DFT results

With r²SCAN+rVV10 shifted to the HSE06 gap, we obtain for CsUO3Br (P21/m) a static index of refraction (electronic only) of 1.88, an ε_inf of 3.53, an optical constant n at 589 nm of 1.93, a birefringence Δn at long wavelengths of 0.068, a Δn at 589 nm of 0.106 and an Abbe's number of 19.
With r²SCAN shifted to the HSE06 gap, we obtain for Cu2WO4 (P-1) a static index of refraction (electronic only) of 2.46, an ε_inf of 6.04, an optical constant n at 589 nm of 2.71, a birefringence Δn at long wavelengths of 0.178, a Δn at 589 nm of 0.220 and an E_onset (direct absorption, α = 1/μm) of 2.40 eV.
Calculations on CsNaCeS3 (P21/m) with r²SCAN+rVV10 shifted to the HSE06 gap yield a static index of refraction (electronic only) of 2.19, an ε_inf of 4.79, an optical constant n at 589 nm of 2.43, a birefringence Δn at long wavelengths of 0.201, a Δn at 589 nm of 0.342 and an E_onset (direct absorption, α = 1/μm) of 2.50 eV.
Calculations on Ba5Al2As6 (Pbam) with r²SCAN+rVV10 shifted to the HSE06 gap yield a static index of refraction (electronic only) of 3.11, an ε_inf of 9.65, an optical constant n at 589 nm of 3.43, a birefringence Δn at long wavelengths of 0.098, a Δn at 589 nm of 0.543 and an E_onset (direct absorption, α = 1/μm) of 1.27 eV.
With r²SCAN shifted to the HSE06 gap with spin–orbit coupling, we obtain for Cs2RbBi2Cl9 (P321) a static index of refraction (electronic only) of 1.93, an ε_inf of 3.74, an optical constant n at 589 nm of 2.04, a birefringence Δn at long wavelengths of 0.004, a Δn at 589 nm of 0.001 and an Abbe's number of 9.4.
Calculations on hydrohalite (NaCl·2H2O) with r²SCAN+rVV10 shifted to the HSE06 gap yield a static index of refraction (electronic only) of 1.50, an ε_inf of 2.26, an optical constant n at 589 nm of 1.52, a birefringence Δn at long wavelengths of 0.007, a Δn at 589 nm of 0.008 and an Abbe's number of 58.
With r²SCAN shifted to the HSE06 gap, we obtain for Ag2PbGaF8 (P2/m) a static index of refraction (electronic only) of 2.26, an ε_inf of 5.11, an optical constant n at 589 nm of 1.54, a birefringence Δn at long wavelengths of 1.394, a Δn at 589 nm of 0.741 and an E_onset (direct absorption, α = 1/μm) of 1.03 eV.
Calculations on Sr5Ca3Mn3Ti5O24 (P1) with r²SCAN+U shifted to the HSE06 gap yield a static index of refraction (electronic only) of 2.33, an ε_inf of 5.43, an optical constant n at 589 nm of 2.49, a birefringence Δn at long wavelengths of 0.024, a Δn at 589 nm of 0.060 and an E_onset (direct absorption, α = 1/μm) of 2.55 eV.
Calculations on C10H16N2S2 (C2/c) with r²SCAN+rVV10 shifted to the HSE06 gap yield a static index of refraction (electronic only) of 1.80, an ε_inf of 3.23, an optical constant n at 589 nm of 1.84, a birefringence Δn at long wavelengths of 0.105, a Δn at 589 nm of 0.130 and an Abbe's number of 23.
Calculations on K3Bi2(PO4)3 (C2/c) with r²SCAN shifted to the HSE06 gap yield a static index of refraction (electronic only) of 1.79, an ε_inf of 3.21, an optical constant n at 589 nm of 1.82, a birefringence Δn at long wavelengths of 0.016, a Δn at 589 nm of 0.017 and an Abbe's number of 39.
With r²SCAN shifted to the HSE06 gap, we obtain for NaYbP2O7 (P21/c) a static index of refraction (electronic only) of 1.52, an ε_inf of 2.32, an optical constant n at 589 nm of 1.53, a birefringence Δn at long wavelengths of 0.010, a Δn at 589 nm of 0.011 and an Abbe's number of 88.
With r²SCAN shifted to the HSE06 gap, we obtain for Zr3Ni3Bi4 (I-43d) a static index of refraction (electronic only) of 5.71, an ε_inf of 32.6, an optical constant n at 589 nm of 4.63, an E_onset (direct absorption, α = 1/μm) of 0.89 eV, a theoretical offset of the absorption onset above the band gap of 0.27 eV and an E_onset (direct absorption, α = 10/μm) of 1.06 eV.
Calculations on NaBaNpBr6 (P-31c) with r²SCAN+rVV10 shifted to the HSE06 gap yield a static index of refraction (electronic only) of 1.72, an ε_inf of 2.97, an optical constant n at 589 nm of 1.75, a birefringence Δn at long wavelengths of 0.025, a Δn at 589 nm of 0.030 and an Abbe's number of 37.
Calculations on Rb2UI2Br4 (C2/m) with r²SCAN+U shifted to the HSE06 gap yield a static index of refraction (electronic only) of 1.80, an ε_inf of 3.23, an optical constant n at 589 nm of 1.85, a birefringence Δn at long wavelengths of 0.036, a Δn at 589 nm of 0.046 and an Abbe's number of 21.
With r²SCAN+rVV10 shifted to the HSE06 gap, we obtain for BaLaAuTe3 (P21/m) a static index of refraction (electronic only) of 2.86, an ε_inf of 8.19, an optical constant n at 589 nm of 3.32, a birefringence Δn at long wavelengths of 0.144, a Δn at 589 nm of 0.143 and an E_onset (direct absorption, α = 1/μm) of 1.77 eV.
Calculations on CsNa2LiH4 (Cmcm) with r²SCAN shifted to the HSE06 gap yield a static index of refraction (electronic only) of 1.71, an ε_inf of 2.91, an optical constant n at 589 nm of 1.76, a birefringence Δn at long wavelengths of 0.028, a Δn at 589 nm of 0.032 and an Abbe's number of 19.
With r²SCAN shifted to the HSE06 gap, we obtain for RaAuO2 (C2/m) a static index of refraction (electronic only) of 2.23, an ε_inf of 4.99, an optical constant n at 589 nm of 2.35, a birefringence Δn at long wavelengths of 0.346, a Δn at 589 nm of 0.440 and an E_onset (direct absorption, α = 1/μm) of 3.14 eV.
With r²SCAN shifted to the HSE06 gap, we obtain for Zn4OF6 (P63mc) a static index of refraction (electronic only) of 1.65, an ε_inf of 2.71, an optical constant n at 589 nm of 1.66, a birefringence Δn at long wavelengths of 0.004, a Δn at 589 nm of 0.003 and an Abbe's number of 56.
Calculations on C8H2Cu2N12O (C2/c) with r²SCAN+rVV10 shifted to the HSE06 gap yield a static index of refraction (electronic only) of 1.76, an ε_inf of 3.11, an optical constant n at 589 nm of 1.80, a birefringence Δn at long wavelengths of 0.228, a Δn at 589 nm of 0.251 and an Abbe's number of 30.
Calculations on Y4Te2SeS4 (C2/m) with r²SCAN+rVV10 shifted to the HSE06 gap yield a static index of refraction (electronic only) of 2.64, an ε_inf of 6.95, an optical constant n at 589 nm of 2.90, a birefringence Δn at long wavelengths of 0.232, a Δn at 589 nm of 0.395 and an E_onset (direct absorption, α = 1/μm) of 2.43 eV.
Experimentally, Sr2VO4 (I4/mmm) has an electronic permittivity of 5.83 (polycrystal, 280 K, Lorentz fit to infrared reflectivity). Calculations on orthorhombic Sr2VO4 with r²SCAN+U shifted to the HSE06 gap yield a static index of refraction (electronic only) of 1.91, an ε_inf of 3.63, an optical constant n at 589 nm of 1.95, a birefringence Δn at long wavelengths of 0.008, a Δn at 589 nm of 0.011 and an E_onset (direct absorption, α = 1/μm) of 2.94 eV.
With r²SCAN shifted to the HSE06 gap, we obtain for BaSn2BrF5 (P4/nmm) a static index of refraction (electronic only) of 1.99, an ε_inf of 3.94, an optical constant n at 589 nm of 2.06, a birefringence Δn at long wavelengths of 0.080, a Δn at 589 nm of 0.103 and an Abbe's number of 18.
Calculations on Cs2Mg3MoF12 (C2/m) with r²SCAN+U shifted to the HSE06 gap yield a static index of refraction (electronic only) of 1.50, an ε_inf of 2.24, an optical constant n at 589 nm of 1.51, a birefringence Δn at long wavelengths of 0.018, a Δn at 589 nm of 0.022 and an E_onset (direct absorption, α = 1/μm) of 4.04 eV.
Calculations on PbS2O3 (Pbca) with r²SCAN+rVV10 shifted to the HSE06 gap yield a static index of refraction (electronic only) of 2.11, an ε_inf of 4.46, an optical constant n at 589 nm of 2.18, a birefringence Δn at long wavelengths of 0.092, a Δn at 589 nm of 0.105 and an Abbe's number of 24.
Calculations on Ti2ON2 (P1) with r²SCAN shifted to the HSE06 gap yield a static index of refraction (electronic only) of 2.99, an ε_inf of 8.94, an optical constant n at 589 nm of 3.31, a birefringence Δn at long wavelengths of 0.072, a Δn at 589 nm of 0.107 and an E_onset (direct absorption, α = 1/μm) of 2.54 eV.
With r²SCAN shifted to the HSE06 gap, we obtain for K3Tl3MnO8 (R-3m) a static index of refraction (electronic only) of 2.13, an ε_inf of 4.55, an optical constant n at 589 nm of 2.26, a birefringence Δn at long wavelengths of 0.256, a Δn at 589 nm of 0.322 and an E_onset (direct absorption, α = 1/μm) of 2.98 eV.
Calculations on Fe2O(BO3) (P21/c) with r²SCAN+U shifted to the HSE06 gap yield a static index of refraction (electronic only) of 2.14, an ε_inf of 4.59, an optical constant n at 589 nm of 2.21, a birefringence Δn at long wavelengths of 0.130, a Δn at 589 nm of 0.099 and an E_onset (direct absorption, α = 1/μm) of 1.40 eV.
In experiments on HgS (cinnabar, P3121), the refractive index is 2.854 (at 589 nm) and the size of the birefringence is 0.347 (at 589 nm, mean value, natural mineral). In experiments on HgS (β, cubic, F-43m), the electronic permittivity is 11.3. Calculations on mercury(II) sulfide (HgS) (Pmn21) with r²SCAN+rVV10 shifted to the HSE06 gap yield a static index of refraction (electronic only) of 2.92, an ε_inf of 8.50, an optical constant n at 589 nm of 3.34, a birefringence Δn at long wavelengths of 0.258, a Δn at 589 nm of 0.459 and an E_onset (direct absorption, α = 1/μm) of 1.50 eV.
With r²SCAN shifted to the HSE06 gap, we obtain for Li2YNpS4 (P2/m) a static index of refraction (electronic only) of 2.40, an ε_inf of 5.77, an optical constant n at 589 nm of 2.76, a birefringence Δn at long wavelengths of 0.234, a Δn at 589 nm of 0.558 and an E_onset (direct absorption, α = 1/μm) of 2.02 eV.
With r²SCAN+U shifted to the HSE06 gap, we obtain for Li4Cu3FeO8 (R-3m) a static index of refraction (electronic only) of 2.47, an ε_inf of 6.12, an optical constant n at 589 nm of 2.83, a birefringence Δn at long wavelengths of 0.205, a Δn at 589 nm of 0.289 and an E_onset (direct absorption, α = 1/μm) of 2.42 eV.
With r²SCAN shifted to the HSE06 gap, we obtain for Sr2AlUS6 (P21/c) a static index of refraction (electronic only) of 2.47, an ε_inf of 6.08, an optical constant n at 589 nm of 2.64, a birefringence Δn at long wavelengths of 0.014, a Δn at 589 nm of 0.018 and an E_onset (direct absorption, α = 1/μm) of 2.90 eV.
With r²SCAN+rVV10 shifted to the HSE06 gap, we obtain for Tl2Ac2NpS6 (C2/m) a static index of refraction (electronic only) of 2.34, an ε_inf of 5.49, an optical constant n at 589 nm of 2.49, a birefringence Δn at long wavelengths of 0.080, a Δn at 589 nm of 0.102 and an E_onset (direct absorption, α = 1/μm) of 2.56 eV.